- double perovskite MgLa2GeO6, substitutional Cu impurity at the Ge site, substitution level 1/4: HSE06 calculated largest energy gap near the Fermi level 3.541 eV, calculated E_LUMO − E_HOMO 0.878 eV, net spin magnetization integrated over the cell 1 Bohr magnetons, largest on-site spin moment 0.511 Bohr magnetons
- W2S2SeTe in P3m1, As substituting for Te (site 2 of 2), 1 in 6: HSE06 (remark: doubtful) calculated largest energy gap near the Fermi level 0.305 eV
- monoclinic In3GaAl4As8 (indium gallium aluminum arsenide) in Pm: HSE06 calculated largest energy gap near the Fermi level 1.544 eV, calculated E_LUMO − E_HOMO 1.544 eV
- KYSiS4 in P21, Bi substituting for Si, 1 in 4: mBEEF calculated largest energy gap near the Fermi level 1.901 eV, calculated E_LUMO − E_HOMO 0.601 eV
- monoclinic La3BiO3 (lanthanum bismuth oxide) in C2/m, substitutional S impurity at the O site (site 3 of 3), doped with 16.7% sulfur: r2SCAN0 calculated largest energy gap near the Fermi level 1.667 eV, calculated E_LUMO − E_HOMO 1.667 eV
- monoclinic HgTl2SnI4 (mercury thallium tin iodide) in C2/m, substitutional Mg impurity at the Tl site, doped with 16.7% magnesium: r²SCAN calculated largest energy gap near the Fermi level 1.829 eV, calculated E_LUMO − E_HOMO 0.000 eV
- Th3P4-type Zr3N4, substitutional F impurity at the N site, substitution level 1/16: HSE06 calculated largest energy gap near the Fermi level 1.657 eV, calculated E_LUMO − E_HOMO 0.000 eV; vs lab value: undoped Zr3N4 (cubic Th3P4 type, I-43d): band gap = 1.6 eV (direct; spectroscopy combined with theory, soft X-ray spectroscopy)
- monoclinic ordered GeS0.25Se0.75 in P21, substitutional I impurity at the Se site (site 1 of 3), substitution level 1/12: HSE06 calculated largest energy gap near the Fermi level 1.304 eV, calculated E_LUMO − E_HOMO 0.000 eV; vs lab value: GeS0.25Se0.75 (alloy, Pnma): band gap = 1.27 eV (nanostructure, diffuse reflectance)
- 8H-SiC, substitutional O impurity at the C site (site 3 of 4), doped with 12.5% oxygen: GFN1-xTB (tight binding) (remark: doubtful) calculated largest energy gap near the Fermi level 0.622 eV; vs lab value: undoped SiC (8H, P63mc): band gap = 2.86 eV (indirect, exciton gap)
- tetragonal scheelite BiVO4, substitutional Nb impurity at the Bi site, substitution level 1/4: RS-DDH (remark: doubtful) calculated largest energy gap near the Fermi level 1.307 eV
- orthorhombic CsCuZrSe3 (cesium copper zirconium selenide) in Cmcm, substitutional Br impurity at the Se site (6-fold site), substitution level 1/18: r2SCAN+rVV10 calculated largest energy gap near the Fermi level 0.346 eV, calculated E_LUMO − E_HOMO 0.130 eV
- orthorhombic Zn3S2Te in Imm2, neutral Te antisite on the S site, 30-atom supercell: HSE06 calculated largest energy gap near the Fermi level 2.290 eV, calculated E_LUMO − E_HOMO 2.290 eV
- cubic Sn6SiO8 in F-43m, substitutional Re impurity at the Sn site, doped with 16.7% rhenium: r2SCAN+rVV10 calculated largest energy gap near the Fermi level 0.648 eV, calculated E_LUMO − E_HOMO 0.000 eV
- orthorhombic ZrO2 (zirconium oxide) in Pca21, substitutional Ca impurity at the Zr site, doped with 25% calcium: DSH calculated largest energy gap near the Fermi level 2.391 eV, calculated E_LUMO − E_HOMO 1.643 eV, net spin magnetization integrated over the cell 2 Bohr magnetons, largest on-site spin moment 0.765 Bohr magnetons; vs lab value: undoped ZrO2 (phase not stated): band gap = 5.68 eV
- thortveitite (Sc2Si2O7) in C2/m, neutral Sc monovacancy, 33-atom supercell: HSE06 calculated largest energy gap near the Fermi level 4.464 eV, calculated E_LUMO − E_HOMO 0.794 eV, net spin magnetization integrated over the cell 3 Bohr magnetons, largest on-site spin moment 0.620 Bohr magnetons
- hexagonal La2Se2HF in P-6m2, substitutional Cd impurity at the La site (next to 3 H), substitution level 1/8: mTASK calculated largest energy gap near the Fermi level 3.043 eV, calculated E_LUMO − E_HOMO 0.000 eV
- MgZnSnO4 in Cm, neutral Sn vacancy (4-fold site), 28-atom cell: TPSS calculated largest energy gap near the Fermi level 0.780 eV, calculated E_LUMO − E_HOMO 0.000 eV
- triclinic NaMoO2 (sodium molybdenum oxide) in P-1, neutral Na monovacancy (site 1 of 2), 32-atom supercell: r2SCAN+D3(BJ) calculated largest energy gap near the Fermi level 1.085 eV, calculated E_LUMO − E_HOMO 0.000 eV
- monoclinic Tl2Cu2HfSe4 (thallium copper hafnium selenide) in C2/m, neutral Tl monovacancy, 27-atom supercell: HSE06 (remark: doubtful: the run may have ended in a false, metastable or unconverged electronic or spin state) calculated largest energy gap near the Fermi level 0.831 eV, calculated E_LUMO − E_HOMO 0.000 eV
- rhombohedral Si7CGe6 in R3: AM05 calculated largest energy gap near the Fermi level 0.543 eV, calculated E_LUMO − E_HOMO 0.543 eV
- orthorhombic MgVO3 (magnesium vanadium oxide) in Cmcm: RS-DDH calculated largest energy gap near the Fermi level 5.093 eV, calculated E_LUMO − E_HOMO 5.093 eV, largest on-site spin moment 1.018 Bohr magnetons
- Ca4Bi2O in I4/mmm, neutral Ca vacancy (14-fold site), 35-atom cell: PBEsol calculated largest energy gap near the Fermi level 0.706 eV, calculated E_LUMO − E_HOMO 0.000 eV
- monoclinic CuH6N2Br in C2/c, substitutional Ge impurity at the N site, substitution level 1/12: HSE06+D3(BJ) calculated largest energy gap near the Fermi level 3.412 eV, calculated E_LUMO − E_HOMO 0.000 eV
- monoclinic Sc2GaAlN4 (scandium gallium aluminum nitride) in Pm, neutral Al self-interstitial, 32-atom supercell: PBEsol calculated largest energy gap near the Fermi level 1.665 eV, calculated E_LUMO − E_HOMO 0.000 eV